Simulation summary

BiInSeTe2, 2D slab; GGA-PBE; formation energy -0.30 eV atom⁻¹
KGeI3 [R3m, #160]; LDA; theoretical bandgap energy 1.04 eV
InP3O9 [Cc, #9], under biaxial strain of -1.5% in the (001) plane; GGA-PBE; theoretical direct band gap 4.483 eV
SiGe [Imm2]; GFN1-xTB (tight binding); Hill shear modulus 38.86 GPa; polycrystalline Young's modulus (Hill) 99.69 GPa
CaMgSi [Pnma, #62], uniaxial [001] strain of +1.6%; HSE (remark: doubtful: the step to a band edge, which was taken from another method's bands, may not hold here); theoretical direct band gap 0.434 eV; vs experiment: unstrained CaMgSi (Pnma): band gap 0.26 eV (photoemission)
BP [P-6m2, #187]; HSE06@PBE; theoretical bandgap energy 1.01 eV; vs experiment: BP (F-43m): band gap 2.0 eV (300 K)
Ti2CrMoAl12 [P4/mmm, #123], uniaxial [100] strain of +0.75%; GGA-PBEsol; magnetic moment 0.10 μB/atom
ordered SnS0.5Se0.5, 2D slab; PET-OMat-S (machine-learned potential); average two-dimensional elastic modulus E2D 27.15 N/m
KNaCl2 [P-3m1], +1.5% biaxial strain in the (0001) plane, other dimensions held; GGA-PBEsol; theoretical direct band gap 4.693 eV
orthorhombic NaOH, shear strain of +3.6% between the [100] and [010] directions; HSE06@PBE; theoretical direct band gap 4.584 eV
rutile TiO2; LDA; theoretical bandgap energy 1.83 eV; vs experiment: band gap 3.0 eV (rutile, direct)
CoCu [R-3m, #166]; WC; bulk elastic modulus 203 GPa
SrZn2 [P6/mmm, #191], external pressure of 3 GPa; RPBE; Fermi velocity averaged over the Fermi surface 5.767 10⁵ m/s
SnMgSe2 [P4mm, #99], external pressure of 3 GPa; LDA; N(E) within ~0.2 eV of EF 0.189 states/eV per atom; Fermi velocity averaged over the Fermi surface 4.978 10⁵ m/s
hexagonal InGaO3; GGA-PBE; theoretical direct band gap 1.835 eV; vs experiment: InGaO3 (β-Ga2O3 type, C2/m): band gap 3.3 eV (approximate)
PbAl7 [R-3m]; r²SCAN; V/N 18.5 Å3/atom